{"compound": "RuP4", "space_group": "C2/c", "method": "HSE06", "theoretical E_gap [eV]": 1.77, "measured": "RuP4 (r, CdP4 type, P21/c): band gap = 0.38 eV (powder, 300 to 500 K, thermal gap, twice the resistivity activation energy, resistivity vs temperature)"}
{"compound": "orthorhombic calcium metaniobate (CaNb2O6)", "space_group": "Pbcn", "method": "HSE06", "theoretical E_gap [eV]": 5.29}
{"compound": "Li3TmCuO4", "space_group": "Pmm2", "method": "r2SCAN", "remark": "4f levels left out", "theoretical E_gap [eV]": 0.00}
{"compound": "tetragonal (H3O)ReO4", "space_group": "P4_1", "method": "DD-r²SCANH with spin-orbit coupling", "theoretical E_gap [eV]": 7.46}
{"compound": "tetragonal CaSbO2I", "space_group": "I4mm", "method": "r2SCAN", "theoretical E_gap [eV]": 2.00}
{"compound": "hexagonal Rb2LiSb", "space_group": "P6_3/mmc", "method": "r2SCAN", "theoretical E_gap [eV]": 0.88}
{"compound": "wurtzite-derived Zn2PN3", "method": "DD-r²SCANH with spin-orbit coupling", "theoretical E_gap [eV]": 4.76, "measured": "band gap = 3.7 eV (powder, diffuse reflectance)"}
{"compound": "MgIn2GeO6", "space_group": "R3", "method": "r2SCAN", "theoretical E_gap [eV]": 2.58}
{"compound": "AlHS", "space_group": "P3m1", "method": "HSE06+D3", "theoretical E_gap [eV]": 4.08}
{"compound": "orthorhombic CuHgSeCl", "space_group": "Pbam", "method": "HSE06", "theoretical E_gap [eV]": 1.57}
{"compound": "PtHfSe2S2", "space_group": "R-3m", "method": "HSE06", "theoretical E_gap [eV]": 1.06}
{"compound": "orthorhombic disilver telluride (Ag2Te)", "space_group": "Cmcm", "system": "non-spin-polarized", "method": "HSE06", "theoretical E_gap [eV]": 1.20, "measured": "Ag2Te (α, monoclinic, P21/c): band gap = 0.1 eV"}
{"compound": "rhombohedral RhTe6Cl3", "space_group": "R-3c", "method": "evGW0", "theoretical E_gap [eV]": 1.93}
{"compound": "monoclinic Hg2SbF7", "space_group": "C2/m", "method": "HSE06", "theoretical E_gap [eV]": 4.04}
{"compound": "tetragonal RhTaO4", "space_group": "P-42_1m", "method": "HSE06", "theoretical E_gap [eV]": 3.02}
{"compound": "trigonal CsTaTeO6", "space_group": "P312", "method": "r2SCAN", "theoretical E_gap [eV]": 2.79}
{"compound": "cubic CsPbCl3", "space_group": "Pm-3m", "method": "HSE06", "theoretical E_gap [eV]": 2.65}
{"compound": "orthorhombic SnAsI", "space_group": "Pnma", "method": "rev-vdW-DF2", "theoretical E_gap [eV]": 1.09}
{"compound": "cubic Rb2TlSbSe3", "space_group": "P2_13", "method": "HSE06", "theoretical E_gap [eV]": 2.48}
{"compound": "orthorhombic sodium aluminum iodide (NaAlI4)", "space_group": "Pmn2_1", "method": "HSE06", "theoretical E_gap [eV]": 4.21}
{"compound": "tetragonal RbZn4As3", "space_group": "P4/mmm", "method": "HSE06", "theoretical E_gap [eV]": 0.64, "measured": "band gap = 0.58 eV (polycrystal, Arrhenius fit of intrinsic resistivity above 595 K)"}
{"compound": "1T-SnSe2", "space_group": "P-3m1", "method": "HSE06+D3", "theoretical E_gap [eV]": 1.11, "measured": "band gap = 1.0 eV"}
{"compound": "Sr2GaSbO6", "space_group": "I4/m", "method": "DD-r²SCANH with spin-orbit coupling", "theoretical E_gap [eV]": 4.45, "measured": "band gap = 3.83 eV (B-site ordered tetragonal double perovskite, powder, 300 K, diffuse reflectance)"}
{"compound": "NaTl4ScO4", "space_group": "I-4", "method": "HSE06", "theoretical E_gap [eV]": 2.88}